DFT results

MnLi2F5 in No. 15
functional: DFT (PBE)
volume per atom: 11.2 Å^3/atom
experiment: volume = 10.62 Å³/atom (diffraction)

Mn4KSb2As in No. 123
functional: r2SCAN meta-GGA
theoretical band gap: 0.40 eV

δ-AlO2H in No. 58
functional: DFT (PBE)
net spin moment: 0.00 Bohr magnetons per atom

Lu2RbF7 in No. 176
functional: HSE06 hybrid DFT
theoretical smallest direct gap: 9.17 eV

PbF4 in No. 22
functional: DFT (PBE)
net spin moment: 0.00 Bohr magnetons per atom

U2ONS2 in No. 115, compare: mixture
functional: RPBE against the same mixture
E_RPBE(compound) − E_RPBE(competing-phase mixture): 14 meV atom⁻¹

Ga2BaGeSe6 in No. 1
functional: r²SCANh
net spin moment: 0.00 Bohr magnetons per atom

NbAg2RbS4 in No. 12
functional: r²SCAN+rVV10
volumetric mass density: 4.22 g/cm3
cohesive energy per atom: 4.10 eV/atom

Ba2LiAs in No. 194
functional: DFT (PBE)
volume per atom: 38.7 Å^3/atom

LuLaS3 in No. 63
functional: r²SCAN+rVV10
ΔE for S(s) release: 2.95 eV/atom
relative mass loss Δm/m0 for the first S removal step: 2.8 %

YZrN in P21/m, no spin
functional: rev-vdW-DF2
E_form: -1.22 eV/atom

KBS2 in No. 15
functional: r²SCAN+rVV10
net spin moment: 0.00 Bohr magnetons per atom

MgPb2F6 in No. 146
functional: r²SCAN+rVV10
volumetric mass density: 6.95 g/cm3
cohesive energy per atom: 4.41 eV/atom

half-Heusler ZnLiAs
functional: r2SCAN meta-GGA
theoretical band gap: 1.13 eV
experiment: band gap = 1.51 eV

Mn5Cr3As8 in No. 12
functional: r2SCAN meta-GGA
net spin moment: 1.73 Bohr magnetons per atom

AcCaF5 in No. 123
functional: r2SCAN meta-GGA
volumetric mass density: 6.39 g/cm3
decomposition energy (negative if stable): 49 meV atom⁻¹
cohesive energy per atom: 5.82 eV/atom

Be11C4N2 in C2/m
functional: r2SCAN meta-GGA
E_form: -0.52 eV/atom

ZnSe
functional: evGW0
theoretical band gap: 2.70 eV
experiment: band gap = 2.7 eV (p-type)

Ga2Fe2Sr4O11 in No. 65
functional: r²SCAN+U
theoretical smallest direct gap: 0.83 eV

SnTiOs2 in No. 225
functional: r2SCAN meta-GGA
volume per atom: 15.6 Å^3/atom

CuLi4Cl5 in No. 13
functional: r2SCAN meta-GGA
theoretical smallest direct gap: 3.67 eV

MnNaF4 in No. 14
functional: a test of r²SCAN+U's magnetic order (no splitting calculated)
HSE06-calculated average altermagnetic (AM) splitting of opposite-spin bands: 0.000 eV

CrMnKSe2 in No. 131
functional: r2SCAN meta-GGA
volume per atom: 23.8 Å^3/atom

Ga2S3O10F4 in No. 1
functional: r²SCAN+rVV10
volumetric mass density: 3.28 g/cm3
cohesive energy per atom: 4.32 eV/atom